crystal, space group, theory, heat of formation [eV per atom], expt.
orthorhombic platinum silicide, "Pnma, no. 62", PET-MAD-S 1.6 (machine-learned potential), -0.7, formation enthalpy = -120 kJ/mol (298.15 K)